Calculated properties

When Cu5Gd (P6/mmm) is measured, the volume is 14.93 Å³/atom (diffraction).
Task: estimate the r²SCAN result for hexagonal Cu5Gd.
Answer: volume 14.7 Å³ per atom

Task: estimate the HSE06 result for Cu2GeO3 [Cc, No. 9].
Answer: calculated least direct gap 1.70 eV and calculated band gap with spin-orbit coupling 1.54 eV

Q: What does r²SCAN give for Al3FeSc4 [Im-3m, No. 229]?
A: The formation energy is -0.35 eV per atom.

Q: What does r2SCAN+D4 give for Si4TeS3 [P-1]?
A: The calculated band gap is 0.10 eV.

Q: What does r²SCAN give for the (111) face of NiFeV6 [Pm-3, No. 200]?
A: The surface energy is 2.97 J/m².

Q: What does the study of doping limits (r2SCAN+rVV10, against HSE06's band edges) give for SnAlCuS4 [Imma, No. 74]?
A: The n-type doping limit below the conduction-band bottom is -0.06 eV and the p-type doping limit above the valence-band top is 0.53 eV.

Task: estimate the r2SCAN+U result for CrYTeO6 [P-31c, No. 163].
Answer: volume 12.3 Å³ per atom

Q: What does OFR2 give for He_i in RuNi7 [Fm-3m, No. 225]?
A: The change of the cell's net moment with one He atom added is 1.11 μB.

Task: estimate the r2SCAN+rVV10 result for BaB4S7 [Pmn2_1, No. 31].
Answer: bulk modulus 73 GPa

Task: estimate the HSE06 result for InMg2CuS4 [I-42m, No. 121].
Answer: calculated least direct gap 2.44 eV and calculated band gap with spin-orbit coupling 2.43 eV

Task: estimate the r²SCAN result for zinc-blende GeC [F-43m].
Answer: magnetic moment 0.00 μB per atom

Q: What does r2SCAN+rVV10 give for Bi3Gd [P6_3/mmc, No. 194]?
A: The shear modulus is 9 GPa and the Young's modulus is 26 GPa.

Q: What does r²SCAN give for Nd5Te7 [C2/m]?
A: The bulk modulus is 49 GPa.

Task: estimate the r²SCAN result for the (011) face of PbBi16O40S7 [P1, No. 1] (remark: perhaps lowered by a distortion).
Answer: surface energy 0.38 J/m²

Q: What does HSE06 give for BiSb3Se6 [P21/m]?
A: The calculated band gap is 0.83 eV.

Q: What does BEEF-vdW, on RPBE's structures give for the (0001) face of diiron silicide [P-3m1, No. 164]?
A: The adsorption energy of O by BEEF-vdW is -0.45 eV.

Q: What does r²SCAN give for Ru5Hf4Dy [P4/mmm, No. 123]?
A: The formation energy is -0.79 eV per atom.

Task: estimate the HSE06 with spin-orbit coupling result for InSbSe [Pm, No. 6].
Answer: calculated band gap 1.29 eV

Q: What does r²SCAN give for W2InCuO8 [C2/c, No. 15]?
A: The density is 8.06 g/cm³, the energy above competing phases is -8 meV/atom and the cohesive energy is 5.75 eV/atom.

Q: What does r²SCAN give for MnAl6 [Cmcm]?
A: The volume is 15.2 Å³ per atom.

Experimentally, ZrMo2O8 (C2/c) has a density of 4.771 g/cm³ (monoclinic, powder, X-ray density, X-ray diffraction).
Q: What does HSEsol give for monoclinic zirconium molybdate [C2/c, No. 15]?
A: The calculated least direct gap is 4.57 eV, the density is 4.88 g/cm³ and the energy above competing phases is -7 meV/atom.

Task: estimate the r2SCAN+U result for a neutral O vacancy in Sr3FeTiO7 [I4mm].
Answer: change of the net moment by a vacancy 2 μB

Q: What does RPA, on RPBE's structures give for the (001) face of Zr3NiN3 [P4/mmm, No. 123] (sites: 1)?
A: The adsorption energy of H in the RPA is -0.17 eV.

Task: estimate the r2SCAN+rVV10 result for the (20-21) surface of LaPtSn [P-62m].
Answer: surface energy 1.24 J/m²